HgZn₂CdTe₄ (space group Pm) / r²SCAN (remark: without LO-TO splitting) / highest zone-center phonon: 176 cm-1
In₂Al₂N₃P (space group Cm), +1.5% [001] uniaxial strain, lateral dimensions fixed / GGA-PBEsol / calculated band gap: 0.0 eV
Ta₂Sn₂S₇Se (space group P3m1), [112̄0] axis strained uniaxially by -0.75% / r2SCAN+D3(BJ) / lowest optical phonon at the zone centre (negative if imaginary): 17.41 cm⁻¹
Ag2CuGeS4 (space group I-4), on the lattice of Ag2CuSiS4 / r²SCAN / mean distance to the nearest neighbour: 2.295 Å / mean distance from the Ge site to its 4 nearest neighbours: 2.225 Å
Ag4Au4SeS3 (space group Cm) / r²SCAN (remark: doubtful) / hole mass (harmonic mean over directions): 0.276 m_e
ScAlO₃ (space group R3̄c) / LDA / lowest optical phonon at the zone centre (negative if imaginary): -205.0 cm⁻¹ / mean electronic relative permittivity: 4.616 / long-wavelength refractive index (mean over directions): 2.148 / birefringence (extraordinary less ordinary index): -0.086
wurtzite ZnO (space group P63mc), +1.5% shear strain between [1-100] and [11-20] / BLYP (remark: without LO-TO splitting) / highest zone-center phonon: 514 cm-1 [experiment: ZnO (P63mc): highest zone-centre phonon 552 cm⁻¹ (the silent B1 mode, at 10 K, by inelastic neutron scattering, on a single crystal)]
Ti₃MoIr₂ (space group Cmmm), (001)-plane biaxial strain: -0.5% / r2SCAN+SOC / density of states within about 0.2 eV of the Fermi level: 0.390 states/eV per atom / energy relative to the unstrained cell: 0.879 meV/atom / mean in-plane stress, positive in tension: -1.845 GPa
Hg3SSe2 (space group P3m1), -2.4% uniaxial strain along [11-20] / PBE0 (remark: doubtful: the k-mesh, or the interpolation on it, may be too coarse) / calculated smallest direct gap: 0.501 eV
SbFeO₃ (space group Pm) / HSEsol (remark: not the ground state; doubtful) / electron effective mass: 2.06 m_e
Hf₃Ti₆CN₂ (space group C2/m) / r²SCAN / volume: 15 Å³/atom
LaSc₅O₉ (space group Cm), -2.4% [010] uniaxial strain, lateral dimensions fixed / HSE / calculated band gap: 4.6 eV
In₂BiSbSe₄ (space group P2/m) / SOGGA / shear modulus (Hill average): 18.68 GPa / Young's modulus (Hill average): 49.06 GPa / Poisson's ratio (Hill average): 0.313 / longitudinal speed of sound in a polycrystal: 3.144 km/s / transverse speed of sound in a polycrystal: 1.640 km/s / elastic Debye temperature: 184.0 K
Al₅P₂AsN₂ (space group I4̄m2), P = 1.5 GPa / r2SCAN+D4 (remark: without LO-TO splitting) / highest zone-center phonon: 621 cm-1
Ga4Al2N4SbP (space group Cm), +3% biaxial strain in the (100) plane / SOGGA / density of states within about 0.4 eV of the Fermi level: 0.180 states/eV per atom / energy relative to the unstrained cell: 15.25 meV/atom / mean in-plane stress, positive in tension: 5.838 GPa
NaScSe₂ (space group P3̄m1) / r²SCAN / mean lattice thermal conductivity at 300 K: 4.598 W/(m K) / lattice thermal conductivity across the c axis at 300 K: 5.824 W/(m K) / lattice thermal conductivity along the c axis at 300 K: 2.148 W/(m K) / mean lattice thermal conductivity at 300 K with a single isotope of each element: 4.709 W/(m K)